- orthorhombic CuBa₂Tl₂O₆ (Cmce, No. 64), -1.6% isotropic strain within the (001) plane: DFT (PBE) (remark: doubtful) average in-plane normal stress (+ tensile, − compressive) -2.218 GPa
- Ga3PAs2 (P63mc): PET-OMAD-S (machine-learned potential) formation enthalpy -0.33 eV/atom
- chalcopyrite InCuSe₂ (I-42d, No. 122), [110] axis strained uniaxially by +2.25%: MACE-MPA-0 (machine-learned potential) energy relative to the unstrained structure 2.026 meV/atom, uniaxial stress (tension positive) 1.132 GPa
- AlScN₂ (P4/mmm, No. 123), under biaxial strain of +2.4% in the (100) plane, other dimensions fixed: DFT (PBEsol) (remark: doubtful) relative permittivity ε_r (electronic contribution, averaged over directions) 10.24
- NbTiLaLiO₆ (F-43m, No. 216): DFT (PBEsol) formation enthalpy -2.93 eV/atom
- TiPdN₂ (P6₃/mmc, No. 194), fixed CuTiN₂ cell: revPBE mean density of states in a window of roughly ±0.2 eV centred on E_F 0.472 states/eV per atom
- NiTiZnO₄ (Imma, No. 74): HSE06 hybrid DFT magnetic moment per atom 0.29 μB/atom
- NbP (I4₁md, No. 109): r2SCAN meta-GGA lowest zone-center optical phonon frequency (negative if imaginary) 184.9 cm^-1
- Ni₉PtFe₂ (P4/mmm, No. 123), under biaxial strain of +3% in the (001) plane, other dimensions fixed: DFT (PBE) mean density of states in a window of roughly ±0.4 eV centred on E_F 1.097 states/eV per atom, spin polarization around the Fermi energy -55.26 %, maximum site-projected spin moment 2.892 μB
- Cd2SeSO8 (Amm2), +1.6% biaxial strain in the (001) plane, other dimensions held: CHGNet 0.3.0+D3(BJ) (machine-learned potential) energy relative to the unstrained structure 3.113 meV/atom, average in-plane normal stress (+ tensile, − compressive) 2.161 GPa
- AlNiCoNb (P4mm, No. 99): PET-OMat-S (machine-learned potential) G_H 83.29 GPa, Young's modulus E in the Hill approximation 216.3 GPa, elastic stiffness c11 267.9 GPa, elastic stiffness c12 124.8 GPa, elastic stiffness c13 143.8 GPa, elastic stiffness c33 250.9 GPa
- HfSSe, sheet, in-plane strain: -0.5%, biaxial: HSE06@PBE CBM depth below vacuum 4.62 eV
- Mn₂Sc (P6₃/mmc, No. 194): DFT (PBEsol) (remark: doubtful: it includes the strain energy of another functional's geometry) formation enthalpy -0.19 eV/atom
- WHfO₅ (I4mm, No. 107): revPBE atomic volume 19.9 Å³ per atom
- Al₃Cu₃MoW (Pmm2, No. 25): DFT (PBE) longest Al–neighbour distance in the first coordination sphere 2.838 Å
- HfZrNiP (Pm): TPSS mean density of states in a window of roughly ±0.2 eV centred on E_F 0.678 states/eV per atom
- Pb₂Rh (I4/mcm, No. 140): DFT (PBE) atomic volume 22.8 Å³ per atom [expt.: volume = 21.64 Å³/atom (diffraction)]
- 2H-NbSe2 (P63/mmc): r²SCAN+D3(BJ) mean density of states in a window of roughly ±0.2 eV centred on E_F 0.927 states/eV per atom, G_H 22.85 GPa, Young's modulus E in the Hill approximation 58.84 GPa, elastic stiffness c11 151.2 GPa, elastic stiffness c12 52.57 GPa, elastic stiffness c13 9.91 GPa [expt.: C11 = 106 GPa, C12 = 14 GPa, C13 = 31 GPa]
- kalsilite (KAlSiO4) (P63), -3% biaxial strain in the (11-20) plane, other dimensions held: PET-OMAD-S (machine-learned potential) energy relative to the unstrained structure 14.61 meV/atom, average in-plane normal stress (+ tensile, − compressive) -5.653 GPa
- CrYO₃ (R-3c, No. 167), -1.5% isotropic strain within the (0001) plane: PET-OMat-S (machine-learned potential) energy relative to the unstrained structure 7.243 meV/atom
- CdHgSe₂ (P3m1, No. 156): WC formation enthalpy -0.36 eV/atom
- ullmannite NiSbS, +2.4% isotropic strain within the (001) plane: DFT (PBEsol) calculated density 6.792 g/cc, mean distance to the closest neighbouring atom 2.392 Å, shortest bond length from S to its first coordination sphere 2.320 Å, longest S–neighbour distance in the first coordination sphere 2.567 Å, ε_⊥ (normal to the (001) plane) -1.454 % [expt.: unstrained NiSbS (ullmannite, P213): density = 6.65 g/cm³ (specific gravity of mineral)]
- Ti₂N₂ClBr (Pmm2, No. 25), under biaxial strain of +1.5% in the (001) plane, other dimensions fixed: PBE+D3(BJ) lowest zone-center optical phonon frequency (negative if imaginary) 77.17 cm^-1
- AlNi₄Ti (F-43m, No. 216): MACE-MPA-0 (machine-learned potential) bulk modulus K 163 GPa
- HfMoO5 (Pm), +0.75% biaxial strain in the (001) plane: DFT (PBEsol) a-axis length 3.940 Å, unit-cell edge length b 3.791 Å, c lattice constant 6.441 Å, calculated density 6.191 g/cc, mean distance to the closest neighbouring atom 1.880 Å, shortest bond length from O to its first coordination sphere 1.767 Å
- TiSiC₂ (R3m, No. 160), [0001] axis strained uniaxially by +1.2%: DFT-LDA atomic volume 11.4 Å³ per atom
- TiPI (P3m1), on the lattice of ZrPI: HSE06 hybrid DFT calculated E_g 1.60 eV
- Cu₄Co (P-1, No. 2): DFT (PBEsol) magnetic moment per atom 0.00 μB/atom
- Zr2WHfSe8, sheet: rSCAN WF 5.27 eV
- SiGe (R3m, No. 160), under biaxial strain of +2.4% in the (0001) plane, other dimensions fixed: GFN1-xTB (tight binding) (remark: doubtful: the gap is so narrow that the bands may be crossed or inverted) calculated E_g 0.07 eV [expt.: Si0.5Ge0.5 (alloy, amorphous): optical gap = 1.43 eV (film, hydrogenated a-Si,Ge:H, about 50 at.% Ge, magnetron sputtered, Tauc plot)]
- PtMg (Pm-3m, No. 221): PET-OMat-S (machine-learned potential) atomic volume 15.9 Å³ per atom
- Pt2CoNiSi4 (Pm): DFT (PBE) atomic volume 13.7 Å³ per atom